First-principles data

Calculations on Si-III with spline MEAM (force field) yield a lowest zone-center optical phonon frequency (negative if imaginary) of 284.3 cm-1.
Calculations on NbGa [Cmcm] (-1.5% biaxial strain in the (010) plane, other dimensions held) with DFT-PBEsol yield a calculated bandgap of 0.0 eV.
With DFT-PBEsol, we obtain for RuB [P-6m2] (+1% biaxial strain in the (10-10) plane) a volume per atom of 10 Å^3/atom.
Calculations on Cu2 Pb1 Te3 [No. 8] with MS2 yield a density of states N(E) averaged over approximately EF ± 0.4 eV of 0.512 states/eV per atom.
With PET-OMAD-S (machine-learned potential), we obtain for Hf1 Ni1 P1 [No. 187] (remark: without LO-TO splitting) a highest-frequency Γ mode without LO–TO splitting of 447 cm-1.
Calculations on Nb3 Rh1 [No. 223] with DFT (r2SCAN) yield a volume per atom of 17 Å^3/atom. When Nb3 Rh1 (Pm-3n) is measured, the volume is 16.73 Å³/atom (diffraction).
Calculations on InAlPAs [P3m1] with DFT (r2SCAN) yield a lattice parameter a of 4.084 Å, a unit-cell edge length c of 6.713 Å, a ρ of 4.241 g/cc and an average nearest-neighbor distance of 2.437 Å.
With hybrid DFT (HSE06), we obtain for Cs4 K2 Rb2 S1 Se3 [No. 42] an enthalpy of formation of -1.1 eV atom⁻¹.